crystal & symmetry & method & result & experiment \\
\hline
Sr2ZnTeO6 & P21/c & DFT-HSE06 & calculated direct band gap 3.50 eV & Sr2ZnTeO6 (C2/m): band gap = 4.14 eV (powder, 298 K, diffuse reflectance) \\
SnK & C2/c & DFT-HSE06 & calculated direct band gap 1.29 eV & - \\
Sr$_{3}$Si$_{2}$As$_{4}$ & C2/c & DFT-PBE & calculated direct band gap 0.93 eV & - \\
LiNbO3-type ZnPbO$_{3}$ & - & DFT-HSE06 & calculated direct band gap 1.18 eV & - \\
PbS & P2$_{1}$3 & DFT-HSE06 & calculated direct band gap 2.31 eV & PbS (rocksalt, Fm-3m): smallest direct gap = 0.41 eV (300 K) \\
NaGe2N3 & Cmc21 & DFT-HSE06 & calculated direct band gap 4.17 eV; ρ$_{calc}$ 4.79 g/cc; energy above the convex hull of competing phases -143 meV per atom & - \\
HgMgBi$_{2}$S$_{5}$ & C2/m & DFT-r2SCAN & calculated direct band gap 1.61 eV & - \\
ReLiO$_{4}$ & F-43m & DFT-PBE & calculated direct band gap 4.55 eV & - \\
SnCs$_{3}$F$_{5}$ & I4cm & DFT-HSE06 & calculated direct band gap 4.81 eV & - \\
ZrPbCsF$_{7}$ & Cmcm & DFT-HSE06 & calculated direct band gap 6.65 eV & - \\
TiSrF$_{6}$ & P-31c & r2SCAN+U & calculated direct band gap 5.69 eV & - \\
Cs2Rb2OBr2 & I4/mmm & r2SCAN+rVV10 & calculated direct band gap 1.22 eV & - \\
Fe$_{2}$BaSe$_{4}$ & I4/m & DFT-HSE06 & calculated direct band gap 2.30 eV; ρ$_{calc}$ 4.92 g/cc & - \\
CsLiGeF6 & Imma & DFT-HSE06 & calculated direct band gap 5.83 eV & - \\
Tl$_{2}$GeF$_{6}$ & Fm-3m & DFT-HSE06 & calculated direct band gap 6.03 eV & - \\
FeF3 & P4/mbm & r2SCAN+U & calculated direct band gap 4.27 eV & - \\
PtRaO$_{3}$ & P6$_{3}$mc & r2SCANh & calculated direct band gap 3.40 eV; ρ$_{calc}$ 9.57 g/cc & - \\
TiCs$_{2}$S$_{3}$ & Cmcm & DFT-HSE06 & calculated direct band gap 2.32 eV & - \\
CaFeO(AsO4) & C2/c & DFT-r2SCAN & calculated direct band gap 1.22 eV & - \\
CdLi$_{2}$SiS$_{4}$ & I-4 & HSEsol & calculated direct band gap 4.49 eV; ρ$_{calc}$ 2.88 g/cc; energy above the convex hull of competing phases 10 meV per atom & CdLi2SiS4 (orthorhombic, Pmn21): band gap = 3.76 eV, density = 2.88 g/cm³ (X-ray density) \\
OsKO$_{4}$ & I4$_{1}$/a & DFT-r2SCAN & calculated direct band gap 0.67 eV & - \\
Cd$_{2}$CsCl$_{5}$ & P-3m1 & HSEsol & calculated direct band gap 4.18 eV; ρ$_{calc}$ 3.91 g/cc; energy above the convex hull of competing phases 12 meV per atom & - \\
TaRbF$_{6}$ & Fm-3m & r2SCAN0 & calculated direct band gap 10.18 eV; ρ$_{calc}$ 3.04 g/cc; energy above the convex hull of competing phases 18 meV per atom & - \\
FeC$_{2}$N$_{4}$H$_{2}$ & Pnnm & DFT-r2SCAN & calculated direct band gap 1.04 eV & - \\